Computed values

Within r²SCAN, ScSbO4 in C2/m, no. 12 is found to have a volume per atom of 13.7 Å³ per atom.

Within SCAN+rVV10, In2Ga2AlSb5 in I-4m2, no. 119 is found to have a formation energy from the elements of -0.13 eV atom⁻¹.

Within MACE-MPA-0 (machine-learned potential), MoRu3 in P63/mmc is found to have a lowest optical phonon frequency at Γ (imaginary shown as negative) of 112.0 cm^-1.

Within r²SCAN+rVV10, Zr2GaN in R-3m, no. 166 is found to have a formation energy from the elements of -1.28 eV atom⁻¹.

Within OFR2, Ca2Pd3Sn2 in R3m, no. 160 is found to have a calculated band gap of 0.00 eV.

Within GGA-PBEsol, Pd2Tl3 in P-3m1, no. 164 (biaxial ε∥ = -1.6%, (10-10) plane) is found to have a calculated band gap of 0.00 eV.

MoN2 in P-6m2 was studied in OFR2, where its calculated direct band gap equals 1.291 eV.

Within PBEsol+SOC, Ba2IrZnO6 in Fm-3m, no. 225 (under 3 GPa) (remark: not the ground state) is found to have a magnetic moment per atom of 0.00 μB/atom.

Within r²SCAN, BeCd4Se3Te2 in Imm2 (remark: without LO-TO splitting) is found to have a highest optical phonon frequency at Γ of 436 cm^-1.

KNaCdSn in F-43m was studied in GGA-PBEsol, where its volume per atom equals 26.1 Å³ per atom.

Within GGA-PBEsol, HfRu2B2 in I4/mmm, no. 139 (under 12 GPa) (remark: without LO-TO splitting) is found to have a highest optical phonon frequency at Γ of 657 cm^-1.

ZrNbRu2 in P4/mmm, no. 123 was studied in optB86b-vdW, where its calculated band gap equals 0.00 eV.

Ta2GaC in R-3m, no. 166 was studied in r²SCAN, where its basal-plane resistivity due to electron-phonon scattering at 300 K equals 30.53 uOhm cm, its c-axis electron-phonon resistivity at 300 K equals 35.69 uOhm cm, its electron-phonon coupling constant λ equals 0.851 and its mean free path of electrons at 300 K equals 3.857 nm.

Within LDA, CaZnCuGe2 in I-4m2, no. 119 is found to have a volume per atom of 17.1 Å³ per atom.

V3CrRu4 in Im-3m, no. 229 was studied in WC (remark: doubtful: it includes the strain energy of another functional's geometry), where its energy relative to the composition-weighted average of VRu and CrRu in their Pm-3m forms equals -24.48 meV per atom.

Within MACE-MPA-0 (machine-learned potential), Al3BN2As2 in P3m1, no. 156 is found to have an elastic tensor component C44 of 49.89 GPa, a ν_VRH of 0.306, an isotropic aggregate VP of 6.785 km s⁻¹, an aggregate shear-wave velocity VS of 3.585 km s⁻¹ and a Debye characteristic temperature from elastic data of 491.1 K.

Within GGA-PBEsol, CaScSeS in R3m, no. 160 is found to have a volume per atom of 20.6 Å³ per atom.

InB2N3 in P3m1, no. 156 was studied in GGA-PBEsol, where its B0 equals 231 GPa.

Within HSE, Pb5Se4Te in Immm, no. 71 is found to have a calculated band gap of 0.58 eV.

SrCdSi in I-4m2, no. 119 (in the SrAgSi lattice) was studied in r²SCAN+D3(BJ), where its electronic DOS in a window of about ±0.2 eV centered on the Fermi energy equals 0.438 states/eV per atom.

EuGe2-type BaSi2 ([11-20] axis strained uniaxially by -0.8%) was studied in LDA, where its electronic DOS in a window of about ±0.2 eV centered on the Fermi energy equals 0.349 states/eV per atom, its average vF equals 6.035 10⁵ m/s, its ΔE vs. the undeformed cell equals 0.359 meV per atom and its uniaxial stress (tension positive) equals -0.748 GPa.

Within HSE03, Bi4Se3O4 in Amm2, no. 38 (remark: doubtful) is found to have a reciprocal of the direction-averaged inverse hole effective mass of 0.437 mₑ.

C15 NbCr2 in Fd-3m, no. 227 was studied in SevenNet-l3i5 (machine-learned potential), where its volume per atom equals 14.0 Å³ per atom. As measured, it has a volume of 14.13 Å³/atom (diffraction).

CrCoNi3 in Cm was studied in mBEEF, where its electronic DOS in a window of about ±0.4 eV centered on the Fermi energy equals 0.990 states/eV per atom, its spin polarization around the Fermi energy equals -9.21 % and its maximum spin magnetic moment on a single atom equals 2.430 μB.

MgScNO in P4/mmm, no. 123 was studied in DD-RSH-CAM, where its calculated direct band gap equals 2.353 eV.

SrCa2Al2As4 in C2/m, no. 12 was studied in PET-OMat-S (machine-learned potential), where its volume per atom equals 27.0 Å³ per atom.

Within r²SCAN, Au2AgZn in P4/mmm, no. 123 (under 6 GPa) (remark: without LO-TO splitting) is found to have a highest optical phonon frequency at Γ of 186 cm^-1.

Within r²SCAN-L, Zr3C2N in P-3m1, no. 164 (remark: doubtful: it includes the strain energy of another functional's geometry) is found to have a formation energy from the elements of -1.36 eV atom⁻¹.

Within MACE-MPA-0 (machine-learned potential), Ga3NPSb in P3m1, no. 156 (under 6 GPa) (remark: doubtful: it relaxed to a cell whose proportions differ from the given one's by over 8%) is found to have a volume per atom of 18.5 Å³ per atom.

Within HSE06+BSE, LiCa2AgI6 in R3, no. 146 is found to have an electron–hole binding energy of the lowest direct excitonic state of 0.653 eV, an optical gap (lowest bright exciton) of 3.559 eV and a refractive index at 589 nm including excitonic effects of 2.248.

Within PET-MAD-S 1.6+D3(BJ) (machine-learned potential), ZrSnPtS6 in P3m1, no. 156 ([11-20], [1-100] shear strain component = +2.25%) is found to have a lowest optical phonon frequency at Γ (imaginary shown as negative) of 27.58 cm^-1.

Within HSE, Zr3TiS8 in R-3m is found to have a calculated band gap of 0.83 eV.